{"compound": "Mn3Sn", "space_group": "P63/mmc", "method": "PBE", "density of states within about 0.2 eV of the Fermi energy [states/eV per atom]": 0.863, "spin polarisation in the vicinity of the Fermi level [%]": -0.84, "largest local spin magnetic moment μ_spin [Bohr magnetons]": 1.737, "experimental value": "ordered moment = 3 μB (hexagonal, AB-stacked breathing kagome, for Mn, neutron diffraction)"}
{"compound": "HfMoC", "space_group": "P3m1", "system": "(11-20) surface, 7.8 Å film", "method": "PBE", "⟨d_NN⟩ [angstrom]": 2.103, "slab thickness d between the centres of the outermost atoms [angstrom]": 6.311, "shortest nearest-neighbor distance [angstrom]": 1.991}
{"compound": "In₃GaSe₃S", "space_group": "P3m1, trigonal", "system": "neutral gallium self-interstitial (Gaᵢ), 32-site supercell, all Δμ = 0 relative to the elemental phases", "method": "PBEsol+D3", "remark": "doubtful: it includes the strain energy of another functional's geometry", "formation energy E_f [eV]": 1.00}
{"compound": "InN (110)", "space_group": "F-43m, cubic", "system": "film 8.8 angstroms in thickness", "method": "r2SCAN+D3(BJ)", "VBM depth below vacuum [eV]": 5.36}
{"compound": "InGaS₃ (010)", "space_group": "Cm, monoclinic", "system": "film 5.8 angstroms in thickness", "method": "PBE+D3(BJ)", "CBM depth below vacuum [eV]": 4.01}
{"compound": "TaWSe₄", "space_group": "P-6m2, hexagonal", "method": "rev-vdW-DF2", "lattice parameter along the a axis [angstrom]": 3.375, "unit-cell parameter c [angstrom]": 13.00}
{"compound": "ordered Ge₀.₃₇₅Si₀.₆₂₅", "space_group": "R3m, rhombohedral", "system": "aluminum-on-silicon substitution (AlSi) (site 4 of 5), sublattice concentration 1/20", "method": "PBE", "lattice parameter along the a axis [angstrom]": 3.952, "unit-cell parameter c [angstrom]": 38.82, "average distance from the impurity site to the 4 nearest atoms [angstrom]": 2.442, "ΔV_atom/V_atom [%]": 0.908}
{"compound": "BaSi2", "space_group": "I41/amd", "system": "(110) surface, 6.6 Å film", "method": "PET-MAD-S 1.6 (machine-learned potential)", "surface energy [J/m²]": 0.57}
{"compound": "In₆AsSb₅", "space_group": "Cm, monoclinic", "method": "PET-OMat-S (machine-learned potential)", "volume [Å3/atom]": 35.3}
{"compound": "Co₂NiAl (100)", "space_group": "I4/mmm, tetragonal", "system": "film 5.3 angstroms in thickness", "method": "MEAM (force field)", "surface energy [J/m²]": 2.21}
{"compound": "TiMo₃C₂N₂ (11-20)", "space_group": "P-3m1, trigonal", "system": "film 4.3 angstroms in thickness", "method": "MACE-MPA-0 (machine-learned potential)", "surface energy [J/m²]": 2.30}
{"compound": "MoCrAl", "space_group": "I4mm", "system": "(110) surface, 4.3 Å film", "method": "PBEsol", "remark": "doubtful", "workfunction [eV]": 4.79}
{"compound": "ordered MoS₁.₅Se₀.₅", "space_group": "P2₁/m, monoclinic", "system": "2D form, 1 layer thick", "method": "HSE06", "remark": "doubtful", "VBM depth below vacuum [eV]": 5.93}
{"compound": "Ca₂VN₃ (001)", "space_group": "C2/c, monoclinic", "system": "film 17.2 angstroms in thickness", "method": "PBE0", "VBM depth below vacuum [eV]": 5.46}
{"compound": "Mg₆AuAg", "space_group": "P4/mmm, tetragonal", "system": "neutral magnesium-on-gold antisite (MgAu), calculated in a cell of 32 atoms", "method": "LDA", "density of states within about 0.4 eV of the Fermi energy [states/eV per atom]": 0.362}
{"compound": "wurtzite SnC", "space_group": "P63mc", "system": "under -0.75% of biaxial strain in the (0001) plane", "method": "revPBE", "computed max. energy gap near E_F [eV]": 0.826, "computed occupied-unoccupied gap [eV]": 0.826}